BaY2Ag3 (P4/mmm); HSE06 hybrid DFT; volume 27.1 A^3/atom
RbLiTe (P-6m2); DFT (PBEsol); volume 33.4 A^3/atom
TiCr2 (Fd-3m), +0.5% uniaxial strain along [111]; PET-OMat-S (machine-learned potential); volume 13.4 A^3/atom; vs measured: unstrained TiCr2 (P63/mmc): volume = 14.05 Å³/atom (diffraction)
CdPdAu6 (I4/mmm), at 4 GPa; DFT-LDA; volume 16.3 A^3/atom
NbCrC2 (P4/mmm); HISS; volume 10.3 A^3/atom
B2NP (P3m1), at 16 GPa; GFN1-xTB (tight binding); volume 8.4 A^3/atom
In4AlAsSb4 (R3m); PET-MAD-S 1.6+D3(BJ) (machine-learned potential); volume 32.0 A^3/atom
YC2 (Fmmm); optPBE-vdW; volume 14.1 A^3/atom; vs measured: YC2 (I4/mmm): volume = 13.95 Å³/atom (diffraction)
ZrRu2Sn (Fm-3m); DFT (PBEsol); volume 16.4 A^3/atom
Au2AgNiIn2 (C2); DFT (PBEsol); volume 17.8 A^3/atom
SrAl2HfO6 (R3); HSE06 hybrid DFT; volume 10.5 A^3/atom
MnAl2S2Se2 (P1); r2SCAN meta-GGA; volume 23.5 A^3/atom
MoAl2Cu (P4/mmm); EAM (force field) (remark: doubtful: it relaxed to a cell whose proportions differ from the given one's by over 8%); volume 16.0 A^3/atom
Pb4GeSn3 (Amm2), -1.6% biaxial strain in the (010) plane; r2SCAN+SOC; volume 36.2 A^3/atom
ZnCrF6 (R-3); r2SCAN meta-GGA; volume 11.9 A^3/atom
K2TeO4 (I4/mmm); PET-OMat-S (machine-learned potential); volume 15.6 A^3/atom; vs measured: K2TeO4 (Pnma): volume = 18.52 Å³/atom (diffraction)